Relaxed structures from a DFT study of interstitial Ti in Si (Fd-3m)

They can include metastable forms and reference structures, such as a clean host or a free molecule. Learned potentials proposed many of the starting structures, and made any amorphous part.

A periodic cell (Si54Ti, charge -1, net moment 3 μB), relaxed in HSE06:
55
Lattice="8.1665 -8.1665 0 8.1665 0 8.1665 0 -8.1665 8.1665" pbc="T T T"
Si 7.482 -6.117 2.03
Si 4.773 -3.408 2.031
Si 2.013 -0.71 1.989
Si 8.846 -10.209 3.417
Si 6.122 -7.484 3.399
Si 3.405 -4.768 3.4
Si 7.485 -3.403 4.749
Si 7.479 -8.839 4.761
Si 4.764 -6.126 4.759
Si 10.177 -6.114 4.752
Si 2.049 -3.411 4.76
Si 4.776 -0.705 4.755
Si 8.841 -12.93 6.13
Si 6.127 -10.212 6.131
Si 11.568 -10.204 6.13
Si 3.399 -7.489 6.129
Si 8.851 -7.488 6.132
Si 6.126 -4.763 6.129
Si 7.482 -11.573 7.48
Si 4.77 -8.839 7.48
Si 10.212 -8.844 7.483
Si 2.05 -6.119 7.48
Si 7.476 -6.133 7.481
Si 12.934 -6.126 7.476
Si 4.757 -3.412 7.48
Si 10.172 -3.371 7.508
Si 7.524 -0.721 7.509
Si 8.842 -15.631 8.847
Si 6.117 -12.938 8.838
Si 3.426 -10.216 8.847
Si 8.846 -10.21 8.85
Si 14.269 -10.207 8.85
Si 11.576 -7.479 8.84
Si 8.848 -4.787 8.85
Si 11.571 -12.935 8.868
Si 6.119 -7.485 8.869
Si 10.206 -11.568 10.198
Si 7.486 -8.848 10.2
Si 12.921 -8.843 10.197
Si 4.762 -6.128 10.207
Si 10.211 -6.135 10.199
Si 7.513 -3.376 10.16
Si 11.491 -15.725 11.551
Si 8.847 -12.92 11.571
Si 14.361 -12.859 11.554
Si 6.133 -10.206 11.572
Si 11.557 -10.209 11.569
Si 8.846 -7.5 11.572
Ti 12.935 -14.286 12.921
Si 12.917 -11.528 12.917
Si 10.207 -8.849 12.917
Si 7.521 -6.143 12.919
Si 8.848 -10.214 14.28
Si 14.366 -15.721 14.378
Si 11.505 -12.853 14.369

A periodic cell (Si54Ti, charge -1, net moment 1 μB), relaxed in HSE06 with forces of up to 0.11 eV/Å left:
55
Lattice="8.1665 -8.1665 0 8.1665 0 8.1665 0 -8.1665 8.1665" pbc="T T T"
Si 4.777 -3.407 2.046
Si 2.022 -0.685 2.036
Si 7.486 -6.098 2.05
Si 8.841 -10.212 3.428
Si 6.129 -7.483 3.407
Si 3.397 -4.766 3.406
Si 4.795 -0.718 4.742
Si 7.484 -8.845 4.778
Si 4.763 -6.125 4.762
Si 10.205 -6.082 4.754
Si 2.041 -3.406 4.777
Si 7.497 -3.401 4.75
Si 8.826 -12.944 6.119
Si 6.108 -10.217 6.13
Si 11.584 -10.203 6.125
Si 3.394 -7.487 6.125
Si 8.87 -7.474 6.115
Si 6.133 -4.763 6.124
Si 7.481 -11.573 7.473
Si 4.762 -8.846 7.48
Si 10.221 -8.841 7.47
Si 2.038 -6.113 7.475
Si 7.489 -6.14 7.472
Si 12.931 -6.114 7.464
Si 4.764 -3.406 7.479
Si 10.164 -3.369 7.541
Si 7.515 -0.712 7.542
Si 6.117 -12.932 8.837
Si 11.564 -12.922 8.842
Si 8.851 -10.208 8.835
Si 6.13 -7.5 8.842
Si 11.582 -7.481 8.836
Si 8.852 -15.618 8.867
Si 3.417 -10.2 8.871
Si 14.268 -10.219 8.873
Si 8.835 -4.8 8.869
Si 4.765 -6.127 10.125
Si 10.211 -11.56 10.189
Si 7.491 -8.857 10.185
Si 12.915 -8.842 10.215
Si 10.209 -6.15 10.214
Si 7.493 -3.407 10.203
Si 11.575 -15.687 11.511
Si 14.284 -12.91 11.525
Si 8.867 -12.909 11.577
Si 6.143 -10.209 11.568
Si 11.554 -10.211 11.577
Si 8.831 -7.508 11.574
Ti 12.932 -14.291 12.916
Si 12.904 -11.537 12.921
Si 10.198 -8.85 12.919
Si 7.503 -6.165 12.922
Si 14.354 -15.744 14.342
Si 8.841 -10.205 14.289
Si 11.503 -12.836 14.355

A periodic cell (Si54Ti, charge +3, net moment 1 μB), relaxed in DD-RSH-CAM:
55
Lattice="8.1665 -8.1665 0 8.1665 0 8.1665 0 -8.1665 8.1665" pbc="T T T"
Si 7.473 -6.131 2.047
Si 4.757 -3.415 2.047
Si 1.968 -0.752 1.982
Si 6.12 -7.481 3.408
Si 3.408 -4.769 3.409
Si 8.842 -10.214 3.454
Si 4.764 -6.125 4.75
Si 7.474 -8.833 4.758
Si 10.16 -6.127 4.771
Si 2.057 -3.414 4.758
Si 7.47 -3.419 4.758
Si 4.762 -0.73 4.77
Si 3.412 -7.477 6.114
Si 6.115 -4.774 6.113
Si 8.856 -12.907 6.153
Si 6.149 -10.2 6.153
Si 11.547 -10.212 6.152
Si 8.842 -7.509 6.153
Si 7.495 -11.561 7.497
Si 10.196 -8.859 7.499
Si 4.763 -8.832 7.463
Si 2.058 -6.126 7.464
Si 7.471 -6.122 7.462
Si 12.929 -6.127 7.53
Si 4.767 -3.416 7.462
Si 10.129 -3.332 7.562
Si 7.558 -0.761 7.562
Si 8.854 -15.605 8.846
Si 11.55 -12.91 8.835
Si 3.449 -10.201 8.846
Si 6.145 -7.507 8.835
Si 6.14 -12.914 8.855
Si 8.845 -10.211 8.869
Si 14.244 -10.221 8.852
Si 11.55 -7.506 8.854
Si 8.836 -4.813 8.852
Si 4.762 -6.127 10.129
Si 10.208 -11.569 10.207
Si 7.487 -8.848 10.207
Si 12.936 -8.834 10.213
Si 10.222 -6.119 10.214
Si 7.544 -3.347 10.156
Si 11.516 -15.709 11.452
Si 14.339 -12.879 11.489
Si 8.841 -12.92 11.555
Si 6.136 -10.216 11.554
Si 11.555 -10.199 11.551
Si 8.855 -7.499 11.552
Si 12.93 -11.507 12.935
Si 10.224 -8.83 12.922
Si 7.546 -6.126 12.938
Ti 12.914 -14.307 12.972
Si 8.847 -10.209 14.233
Si 14.398 -15.736 14.349
Si 11.49 -12.82 14.349

A periodic cell (Si54Ti, charge +2, net moment 2 μB), relaxed in DD-RSH-CAM:
55
Lattice="8.1665 -8.1665 0 8.1665 0 8.1665 0 -8.1665 8.1665" pbc="T T T"
Si 7.471 -6.119 2.044
Si 4.769 -3.418 2.043
Si 1.994 -0.725 2
Si 8.847 -10.209 3.443
Si 6.119 -7.481 3.405
Si 3.408 -4.77 3.405
Si 7.472 -8.837 4.757
Si 4.764 -6.124 4.754
Si 10.156 -6.113 4.772
Si 2.053 -3.415 4.757
Si 7.48 -3.409 4.759
Si 4.775 -0.735 4.769
Si 8.854 -12.916 6.141
Si 6.138 -10.202 6.141
Si 11.552 -10.219 6.141
Si 3.408 -7.481 6.117
Si 8.836 -7.504 6.141
Si 6.12 -4.769 6.116
Si 7.49 -11.566 7.483
Si 10.203 -8.852 7.483
Si 4.765 -8.836 7.468
Si 2.054 -6.123 7.468
Si 7.473 -6.126 7.468
Si 12.925 -6.128 7.489
Si 4.763 -3.416 7.468
Si 10.145 -3.337 7.575
Si 7.549 -0.741 7.573
Si 6.13 -12.925 8.836
Si 11.552 -12.914 8.841
Si 8.847 -10.209 8.848
Si 6.142 -7.504 8.841
Si 11.559 -7.497 8.842
Si 8.858 -15.607 8.86
Si 3.447 -10.196 8.862
Si 14.248 -10.221 8.859
Si 8.835 -4.808 8.858
Si 4.765 -6.125 10.14
Si 10.202 -11.565 10.2
Si 7.491 -8.854 10.199
Si 12.927 -8.835 10.211
Si 10.221 -6.129 10.211
Si 7.535 -3.356 10.163
Si 11.52 -15.706 11.496
Si 14.345 -12.878 11.496
Si 8.841 -12.916 11.558
Si 6.14 -10.217 11.556
Si 11.551 -10.202 11.556
Si 8.854 -7.506 11.556
Si 12.919 -11.517 12.933
Si 10.215 -8.841 12.927
Si 7.54 -6.138 12.934
Ti 12.93 -14.291 12.963
Si 14.401 -15.763 14.335
Si 11.459 -12.817 14.339
Si 8.846 -10.208 14.268

A periodic cell (Si54Ti, charge +1, net moment 3 μB), relaxed in DD-RSH-CAM:
55
Lattice="8.1665 -8.1665 0 8.1665 0 8.1665 0 -8.1665 8.1665" pbc="T T T"
Si 7.481 -6.119 2.047
Si 4.77 -3.408 2.047
Si 1.997 -0.727 1.992
Si 8.846 -10.209 3.437
Si 6.12 -7.484 3.407
Si 3.406 -4.768 3.407
Si 7.477 -8.839 4.766
Si 4.764 -6.125 4.76
Si 10.169 -6.121 4.754
Si 2.05 -3.411 4.766
Si 7.478 -3.409 4.752
Si 4.767 -0.717 4.754
Si 8.847 -12.923 6.137
Si 6.131 -10.21 6.137
Si 11.56 -10.206 6.137
Si 3.405 -7.485 6.123
Si 8.847 -7.495 6.137
Si 6.122 -4.766 6.124
Si 7.488 -11.568 7.486
Si 10.205 -8.85 7.488
Si 4.77 -8.839 7.472
Si 2.051 -6.12 7.473
Si 7.477 -6.132 7.473
Si 12.932 -6.123 7.531
Si 4.756 -3.411 7.472
Si 10.16 -3.356 7.529
Si 7.533 -0.729 7.529
Si 8.848 -15.621 8.849
Si 11.56 -12.923 8.848
Si 3.435 -10.208 8.848
Si 14.257 -10.21 8.849
Si 6.132 -7.495 8.849
Si 8.845 -4.798 8.849
Si 6.136 -12.92 8.856
Si 8.846 -10.21 8.852
Si 11.559 -7.497 8.855
Si 10.206 -11.567 10.2
Si 7.488 -8.849 10.2
Si 12.923 -8.843 10.214
Si 4.763 -6.125 10.164
Si 10.214 -6.132 10.214
Si 7.53 -3.358 10.158
Si 11.504 -15.716 11.499
Si 14.356 -12.869 11.499
Si 8.846 -12.918 11.564
Si 6.136 -10.207 11.564
Si 11.558 -10.211 11.565
Si 8.846 -7.498 11.565
Ti 12.931 -14.291 12.924
Si 12.929 -11.535 12.922
Si 10.216 -8.84 12.918
Si 7.524 -6.127 12.923
Si 8.847 -10.209 14.26
Si 14.356 -15.718 14.363
Si 11.504 -12.866 14.362

A periodic cell (Si54Ti, net moment 2 μB), relaxed in DD-RSH-CAM:
55
Lattice="8.1665 -8.1665 0 8.1665 0 8.1665 0 -8.1665 8.1665" pbc="T T T"
Si 7.483 -6.109 2.047
Si 4.78 -3.407 2.046
Si 2.007 -0.717 2
Si 8.845 -10.211 3.434
Si 6.12 -7.482 3.404
Si 3.407 -4.769 3.404
Si 10.175 -6.101 4.742
Si 4.785 -0.71 4.741
Si 7.477 -8.838 4.767
Si 4.764 -6.125 4.764
Si 2.051 -3.412 4.768
Si 7.485 -3.402 4.755
Si 8.839 -12.933 6.128
Si 6.122 -10.217 6.127
Si 11.572 -10.2 6.128
Si 3.401 -7.488 6.128
Si 8.855 -7.484 6.129
Si 6.126 -4.763 6.128
Si 7.484 -11.571 7.476
Si 4.772 -8.842 7.474
Si 10.209 -8.846 7.477
Si 2.047 -6.117 7.475
Si 7.48 -6.133 7.475
Si 12.931 -6.124 7.505
Si 4.756 -3.409 7.474
Si 10.166 -3.363 7.536
Si 7.525 -0.724 7.537
Si 6.13 -12.926 8.846
Si 8.846 -10.209 8.841
Si 11.564 -7.492 8.846
Si 8.848 -15.62 8.857
Si 11.564 -12.926 8.855
Si 3.437 -10.209 8.857
Si 14.254 -10.21 8.859
Si 6.129 -7.492 8.855
Si 8.845 -4.8 8.859
Si 10.204 -11.565 10.189
Si 7.49 -8.852 10.188
Si 12.912 -8.842 10.214
Si 4.762 -6.127 10.172
Si 10.212 -6.143 10.214
Si 7.518 -3.371 10.166
Si 11.508 -15.71 11.522
Si 14.349 -12.876 11.523
Si 8.848 -12.904 11.569
Si 6.148 -10.206 11.569
Si 11.544 -10.213 11.569
Si 8.844 -7.514 11.569
Ti 12.934 -14.288 12.925
Si 12.908 -11.535 12.908
Si 10.209 -8.848 12.921
Si 7.523 -6.151 12.909
Si 8.847 -10.209 14.281
Si 14.368 -15.728 14.359
Si 11.496 -12.852 14.358

A periodic cell (Si54Ti, charge -1, net moment 1 μB), relaxed in DD-RSH-CAM:
55
Lattice="8.1665 -8.1665 0 8.1665 0 8.1665 0 -8.1665 8.1665" pbc="T T T"
Si 7.481 -6.101 2.047
Si 4.782 -3.407 2.047
Si 2.02 -0.696 2.026
Si 8.842 -10.212 3.433
Si 6.126 -7.485 3.405
Si 3.401 -4.765 3.405
Si 7.489 -3.401 4.746
Si 4.796 -0.709 4.749
Si 7.48 -8.844 4.777
Si 4.764 -6.125 4.76
Si 10.193 -6.087 4.755
Si 2.046 -3.408 4.777
Si 8.828 -12.941 6.125
Si 6.111 -10.222 6.131
Si 11.581 -10.196 6.127
Si 3.398 -7.489 6.127
Si 8.865 -7.477 6.123
Si 6.13 -4.762 6.127
Si 7.481 -11.573 7.476
Si 4.77 -8.845 7.477
Si 10.217 -8.842 7.474
Si 2.044 -6.112 7.476
Si 7.483 -6.14 7.475
Si 12.932 -6.118 7.463
Si 4.756 -3.406 7.475
Si 10.167 -3.365 7.54
Si 7.519 -0.72 7.54
Si 6.115 -12.932 8.836
Si 8.849 -10.208 8.837
Si 6.128 -7.498 8.849
Si 11.581 -7.481 8.834
Si 8.851 -15.619 8.866
Si 11.566 -12.923 8.85
Si 3.43 -10.201 8.869
Si 14.259 -10.218 8.87
Si 8.838 -4.801 8.867
Si 4.765 -6.127 10.135
Si 10.207 -11.561 10.188
Si 7.491 -8.856 10.186
Si 12.911 -8.842 10.215
Si 10.214 -6.148 10.212
Si 7.499 -3.396 10.192
Si 11.553 -15.687 11.511
Si 14.304 -12.906 11.52
Si 8.862 -12.911 11.572
Si 6.14 -10.2 11.569
Si 11.555 -10.218 11.575
Si 8.833 -7.506 11.57
Ti 12.932 -14.291 12.918
Si 12.905 -11.542 12.923
Si 10.205 -8.848 12.914
Si 7.508 -6.16 12.922
Si 8.844 -10.208 14.281
Si 14.364 -15.74 14.351
Si 11.495 -12.842 14.356

A periodic cell (Si54Ti, charge +4), relaxed in DD-RSH-CAM:
55
Lattice="8.1665 -8.1665 0 8.1665 0 8.1665 0 -8.1665 8.1665" pbc="T T T"
Si 7.487 -6.147 1.996
Si 4.761 -3.406 2.043
Si 2.022 -0.679 1.997
Si 8.871 -10.21 3.399
Si 6.123 -7.464 3.4
Si 3.414 -4.754 3.41
Si 7.498 -8.836 4.702
Si 4.773 -6.111 4.747
Si 2.056 -3.395 4.746
Si 10.161 -6.175 4.847
Si 7.489 -3.378 4.771
Si 4.79 -0.681 4.773
Si 8.869 -12.906 6.105
Si 11.567 -10.21 6.105
Si 3.429 -7.464 6.106
Si 6.125 -4.765 6.104
Si 6.21 -10.126 6.182
Si 8.785 -7.548 6.186
Si 7.502 -0.665 7.438
Si 7.489 -11.612 7.484
Si 4.724 -8.843 7.484
Si 10.272 -8.831 7.482
Si 2.026 -6.141 7.456
Si 7.505 -6.06 7.481
Si 12.965 -6.14 7.486
Si 4.807 -3.361 7.457
Si 10.198 -3.366 7.485
Si 8.844 -15.656 8.816
Si 11.581 -12.917 8.752
Si 14.324 -10.178 8.812
Si 8.784 -10.124 8.766
Si 6.212 -7.546 8.766
Si 6.117 -12.916 8.861
Si 3.419 -10.214 8.862
Si 11.575 -7.459 8.861
Si 8.879 -4.758 8.859
Si 10.146 -11.486 10.146
Si 4.84 -6.194 10.144
Si 12.976 -8.827 10.16
Si 10.234 -6.1 10.209
Si 7.51 -3.357 10.159
Si 7.495 -8.838 10.269
Ti 11.591 -12.914 11.515
Si 11.571 -15.705 11.557
Si 8.796 -12.928 11.552
Si 14.369 -12.911 11.55
Si 6.115 -10.22 11.561
Si 11.588 -10.129 11.554
Si 8.878 -7.454 11.556
Si 10.204 -8.821 12.939
Si 7.509 -6.128 12.937
Si 12.995 -11.498 13.016
Si 14.304 -15.641 14.275
Si 8.859 -10.196 14.275
Si 11.581 -12.92 14.357

A periodic cell (Si54Ti, charge -2), relaxed in DD-RSH-CAM:
55
Lattice="8.1665 -8.1665 0 8.1665 0 8.1665 0 -8.1665 8.1665" pbc="T T T"
Si 7.486 -6.103 2.044
Si 4.786 -3.403 2.045
Si 2.029 -0.695 2.032
Si 8.842 -10.213 3.43
Si 6.127 -7.488 3.406
Si 3.4 -4.761 3.407
Si 10.201 -6.091 4.732
Si 7.484 -3.402 4.738
Si 4.794 -0.681 4.734
Si 7.484 -8.846 4.784
Si 4.765 -6.125 4.766
Si 2.042 -3.405 4.785
Si 8.823 -12.948 6.132
Si 6.108 -10.235 6.129
Si 11.588 -10.18 6.122
Si 3.397 -7.493 6.128
Si 8.875 -7.467 6.124
Si 6.13 -4.758 6.128
Si 7.484 -11.571 7.487
Si 4.775 -8.849 7.477
Si 10.22 -8.836 7.481
Si 2.041 -6.116 7.478
Si 7.484 -6.14 7.475
Si 12.944 -6.114 7.502
Si 4.748 -3.404 7.475
Si 10.171 -3.377 7.517
Si 7.511 -0.721 7.514
Si 6.122 -12.932 8.843
Si 8.851 -10.204 8.84
Si 11.581 -7.475 8.838
Si 8.847 -15.633 8.86
Si 11.564 -12.931 8.852
Si 3.425 -10.209 8.861
Si 14.261 -10.218 8.864
Si 6.124 -7.492 8.852
Si 8.836 -4.793 8.866
Si 4.763 -6.126 10.15
Si 10.205 -11.562 10.187
Si 7.492 -8.851 10.188
Si 12.909 -8.845 10.211
Si 10.209 -6.146 10.212
Si 7.487 -3.4 10.204
Si 11.54 -15.672 11.502
Si 14.308 -12.926 11.517
Si 8.861 -12.918 11.57
Si 6.133 -10.19 11.574
Si 11.561 -10.227 11.576
Si 8.832 -7.499 11.576
Ti 12.93 -14.291 12.919
Si 12.908 -11.561 12.912
Si 10.209 -8.85 12.908
Si 7.501 -6.151 12.914
Si 8.845 -10.213 14.263
Si 14.348 -15.704 14.373
Si 11.515 -12.873 14.369

A periodic cell (Si54Ti, net moment 2 μB), relaxed in DD-RSH-CAM:
55
Lattice="8.1665 -8.1665 0 8.1665 0 8.1665 0 -8.1665 8.1665" pbc="T T T"
Si 7.471 -6.099 2.043
Si 4.784 -3.417 2.041
Si 2.025 -0.685 2.05
Si 8.842 -10.212 3.436
Si 6.12 -7.481 3.401
Si 3.405 -4.77 3.4
Si 7.475 -8.838 4.768
Si 4.764 -6.124 4.76
Si 10.181 -6.064 4.774
Si 2.05 -3.413 4.767
Si 7.498 -3.397 4.757
Si 4.812 -0.737 4.759
Si 8.839 -12.937 6.124
Si 6.113 -10.214 6.127
Si 11.574 -10.208 6.127
Si 3.398 -7.489 6.12
Si 8.86 -7.482 6.119
Si 6.131 -4.761 6.121
Si 12.92 -6.114 7.392
Si 7.478 -11.576 7.466
Si 4.767 -8.84 7.474
Si 10.218 -8.841 7.467
Si 2.048 -6.116 7.472
Si 7.483 -6.136 7.468
Si 4.76 -3.411 7.473
Si 10.152 -3.344 7.595
Si 7.522 -0.72 7.591
Si 6.105 -12.943 8.811
Si 11.558 -12.918 8.843
Si 8.849 -10.211 8.823
Si 6.14 -7.502 8.84
Si 11.589 -7.473 8.812
Si 8.866 -15.608 8.881
Si 3.438 -10.181 8.888
Si 14.251 -10.232 8.885
Si 8.822 -4.806 8.881
Si 4.766 -6.128 10.112
Si 10.203 -11.558 10.186
Si 7.498 -8.861 10.181
Si 12.909 -8.835 10.211
Si 10.222 -6.147 10.205
Si 7.491 -3.402 10.213
Si 11.582 -15.673 11.527
Si 14.29 -12.934 11.536
Si 8.855 -12.905 11.565
Si 6.153 -10.214 11.559
Si 11.546 -10.211 11.568
Si 8.847 -7.515 11.559
Si 12.885 -11.533 12.936
Si 10.199 -8.855 12.924
Si 7.534 -6.178 12.932
Ti 12.928 -14.291 12.958
Si 14.417 -15.79 14.307
Si 11.433 -12.782 14.332
Si 8.838 -10.2 14.307

A periodic cell (Si54Ti, charge -1, net moment 3 μB), relaxed in DD-RSH-CAM:
55
Lattice="8.1665 -8.1665 0 8.1665 0 8.1665 0 -8.1665 8.1665" pbc="T T T"
Si 7.481 -6.119 2.031
Si 4.771 -3.409 2.032
Si 2.007 -0.716 1.984
Si 8.846 -10.209 3.422
Si 6.121 -7.484 3.402
Si 3.406 -4.768 3.402
Si 7.483 -3.404 4.748
Si 7.477 -8.838 4.759
Si 4.764 -6.126 4.758
Si 10.174 -6.115 4.752
Si 2.05 -3.412 4.758
Si 4.774 -0.709 4.755
Si 8.843 -12.927 6.133
Si 6.129 -10.211 6.134
Si 11.565 -10.206 6.134
Si 3.401 -7.488 6.128
Si 8.85 -7.491 6.135
Si 6.125 -4.764 6.128
Si 7.482 -11.573 7.48
Si 4.769 -8.838 7.477
Si 10.211 -8.845 7.484
Si 2.05 -6.12 7.477
Si 7.475 -6.132 7.478
Si 12.934 -6.125 7.486
Si 4.758 -3.412 7.477
Si 10.168 -3.365 7.511
Si 7.528 -0.725 7.511
Si 8.842 -15.629 8.849
Si 6.121 -12.934 8.845
Si 3.429 -10.215 8.849
Si 11.573 -7.482 8.845
Si 11.57 -12.933 8.865
Si 8.845 -10.21 8.851
Si 14.266 -10.207 8.851
Si 6.12 -7.486 8.867
Si 8.848 -4.79 8.851
Si 10.207 -11.568 10.197
Si 7.486 -8.849 10.198
Si 12.923 -8.841 10.198
Si 4.762 -6.127 10.201
Si 10.213 -6.133 10.2
Si 7.519 -3.37 10.153
Si 11.49 -15.727 11.545
Si 14.365 -12.856 11.545
Si 8.846 -12.92 11.569
Si 6.133 -10.207 11.57
Si 11.558 -10.209 11.568
Si 8.846 -7.499 11.571
Ti 12.934 -14.287 12.921
Si 12.92 -11.531 12.918
Si 10.209 -8.847 12.915
Si 7.522 -6.139 12.92
Si 8.848 -10.213 14.276
Si 14.364 -15.721 14.382
Si 11.504 -12.855 14.375
